First-principles data

| crystal | space group | case | theory | result | observed |
|---|---|---|---|---|---|
| TiIn$_2$F$_6$ | No. 186 | - | r2SCAN | computed band gap 2.6 eV | - |
| Li2GeO3 | Cc | - | evGW0 from r²SCAN | E$_g$^dir (evGW₀) 6.99 eV | Li2GeO3 (Cmc21): optical gap = 6.0 eV |
| Pd$_2$LiH$_2$ | No. 139 | - | PBEsol | formation energy -0.3 eV/atom | - |
| HgNa$_2$O$_2$ | No. 139 | - | r²SCAN+rVV10 | mean atomic volume 15 Å3/atom | volume = 15.49 Å³/atom (diffraction) |
| AuYSi | No. 187 | - | r2SCAN | computed band gap 0.0 eV | - |
| InYYbH$_2$ | No. 107 | - | PBEsol | phonon-limited TCR at 300 K 0.36 % per K | - |
| Zr2N | P42/mnm | - | r2SCAN | mass density 6.75 g/cm³; energy relative to competing phases -35 meV atom⁻¹; density of states at the Fermi energy 0.43 per eV per atom | - |
| polar orthorhombic ZrO$_2$ | - | - | r2SCAN | high-frequency dielectric constant ε$_∞$ 5.04; wavenumber of the lowest optical phonon at the Γ point 121 cm^-1; maximum phonon frequency ω$_{max}$ at Γ (with NAC) 792 cm^-1; mean polar phonon frequency 219 cm^-1 | ZrO2 (phase not stated): electronic permittivity = 4.8 (refractive index squared) |
| Cs2ZrSnTe4 | P2/c | - | r²SCAN+rVV10 | net spin moment 0.0 μB/atom | - |
| Na3AlSb2 | Ibam | - | r²SCAN+rVV10 | mean atomic volume 28 Å3/atom | - |
| Cu3I2Cl | Imm2 | - | r²SCAN+D4 | effective mass of electrons 0.23 mₑ | - |
| ZnNaP | No. 216 | carriers: holes | PBEsol, with HSE06's band energies | p-type Seebeck coefficient magnitude predicted by that model for 10¹⁸ carriers/cm³ 550 uV/K; density of states effective mass m*$_d$ of holes from HSE06 bands 1.41 mₑ | - |
| 2H-TaLiS$_2$ | No. 194 | temperature: 300 | PBEsol | maximum directional κ$_{lat}$ at T = 300 K from the phonon BTE with PBEsol force constants 19.35 W/m-K; lattice thermal conductivity along the least conductive direction at 300 K (BTE, PBEsol) 2.76 W/m-K; κ$_L$,max/κ$_L$,min at 300 K from the PBEsol phonon BTE 7.00; orientation-averaged κ$_{ph}$ at 300 K with all elements monoisotopic, from PBEsol Boltzmann transport 13.94 W/m-K; mean frequency-normalised phonon broadening at 300 K from Boltzmann transport with the PBEsol functional 1.4 %; ratio of off-diagonal to total phonon thermal conductivity at 300 K in a PBEsol BTE calculation 1 % | - |
| LuRbO$_2$ | No. 166 | - | r2SCAN | optical dielectric constant calculated with r2SCAN 3.55 | - |
| PbSrI$_4$ | No. 13 | - | r²SCAN+rVV10 | net spin moment 0.0 μB/atom | - |
| BeB$_2$C$_2$ | No. 140 | - | PBE | mean atomic volume 9 Å3/atom | - |